DFT results

antifluorite Li2Te (Fm-3m) (at 0.5 GPa) was studied in DFT (PBEsol), where its atomic volume equals 21.8 Å3/atom. In the lab, Li2Te (Fm-3m) at ambient pressure shows a volume of 22.93 Å³/atom (diffraction). hexagonal SnPbAs2 (P-6m2) was studied in rSCAN (remark: doubtful: it includes the strain energy of another functional's geometry), where its ΔEf equals 0.05 eV per atom. rhombohedral AsI3 (arsenous iodide) (R-3) (at 4 GPa) was studied in SevenNet-0+D3(BJ) (machine-learned potential), where its atomic volume equals 31.4 Å3/atom. In the lab, AsI3 (R-3) at ambient pressure shows a volume of 40.19 Å³/atom (diffraction). Within PBEsol+D3(BJ), monoclinic LaMg4NaAs4 (P2/m) is found to have a conduction-band effective mass of 0.37 m0. brownmillerite-type In2Sr2O5 (-0.8% uniaxial strain along [100]) was studied in DFT (PBE), where its ΔE vs. the undeformed cell equals 0.322 meV/atom and its σ (uniaxial, tension positive) equals -0.776 GPa. rhombohedral TaNbLi2O6 (R-3) was studied in SevenNet-l3i5 (machine-learned potential) (remark: without LO-TO splitting), where its ω_max(Γ) equals 863 1/cm. Within DFT (PBEsol), cubic Al2RhOs (Fm-3m) is found to have a bulk modulus K of 230 GPa. rhombohedral InGa2N3 (R3) (+1.6% uniaxial strain along [0001], other dimensions held) was studied in mBJ, where its conduction-band effective mass equals 0.18 m0. Within PBE+D3(BJ), Al2TeSe (R3m) (remark: without LO-TO splitting) is found to have an ω_max(Γ) of 448 1/cm. orthorhombic AlInPSb (Pmm2) was studied in DFT (PBEsol), where its theoretical minimum direct band gap equals 0.260 eV. trigonal Ga6P5As (P3m1) was studied in DFT (PBE), where its theoretical VBM–CBM gap equals 0.94 eV. Within DFT-LDA, hexagonal NbYSe4 (P-6m2) is found to have a DOS near EF (about ±0.2 eV) of 1.174 states/eV per atom.